Calculated properties

GGA-PBEsol predicts that cubic NaSbF₆ (space group #225) has an electron effective mass m* of 0.91 m0.

GGA-PBEsol predicts that hexagonal Mo₂Sn₂C (space group #194) has a heat of formation of -0.03 eV/atom.

PBEsol+DMFT predicts that 1T-VS₂ (biaxially strained by -1% in the (10-10) plane) has a calculated E_gap of 0.00 eV.

r²SCAN gives trigonal In₂AlPAs₂ (space group #156) (at p = 1.5 GPa) an electron effective mass m* of 0.08 m0.

SevenNet-0 (machine-learned potential) gives monoclinic RuPt₄Ni₃Si₄ (space group #6) a softest optical mode frequency at q = 0 (negative if unstable) of 46.64 1/cm.

GGA-PBEsol predicts that Co3PtPdNi7 (space group Fmmm) has a magnetic moment per atom of 0.91 μB/atom.

PBEsol+DMFT predicts that TiAlO3 (space group R-3) (+0.5% biaxial strain in the (0001) plane) has a largest long-lived d-shell local moment in the paramagnetic state of 0.645 μ_B, a largest instantaneous d-shell moment m_inst of 1.360 μ_B and a quasiparticle mass renormalization of 2.251.

WC gives SrMgAg2In2 (space group P-3m1) a D(E) averaged from about 0.2 eV below to about 0.2 eV above E_F of 0.427 states/eV per atom.

GGA-PBEsol predicts that tetragonal Fe₂PdAlC (space group #123) has a V/N of 11.4 Å³/atom.

Measurements on U3O8 (orthorhombic, Amm2) find a density of 8.39 g/cm³ (theoretical density). GGA-PBEsol predicts that orthorhombic U₃O₈ (space group #65) (C222 starting geometry) has a D_calc of 8.516 g/cc, a nearest-neighbor distance averaged over all atoms of 2.088 Å, an a-axis lattice constant of 6.934 Å, a lattice parameter b of 11.48 Å, a lattice parameter c of 4.125 Å and a minimum U–neighbor distance d_min of 2.062 Å.

GGA-PBEsol gives monoclinic Y₅Mo₂O₁₂ (space group #12) a heat of formation of -3.19 eV/atom.

r²SCAN gives monoclinic Pb₃Be₃S₂Se₄ (space group #8) (-1.5% [010] uniaxial strain) a strong-absorption onset (α = 10 μm⁻¹) of 2.435 eV, a reflectance R at λ = 589 nm of 28.84 %, a RI at 589 nm of 3.264, an absorption index k at 589 nm of 0.405, a RI at 193 nm of 1.820 and an absorption index k at 193 nm of 1.935.

In the lab, unstrained HgGa2Se4 (I-4) shows a band gap of 1.95 eV. r²SCAN predicts that tetragonal HgGa₂Se₄ (space group #82) (lattice parameters set to HgGa₂S₄ values) has a calculated E_gap of 1.60 eV.

GGA-PBEsol gives cubic LiAu₂Al (space group #225) a heat of formation of -0.57 eV/atom.

PBEsol+DMFT predicts that FeNiCu2 (space group P4mm) has a largest long-lived d-shell local moment in the paramagnetic state of 2.067 μ_B and a largest instantaneous d-shell moment m_inst of 2.478 μ_B.

r2SCAN-L predicts that trigonal Rb₂TcF₆ (space group #164) (remark: doubtful: it includes the strain energy of another functional's geometry) has a heat of formation of -2.56 eV/atom.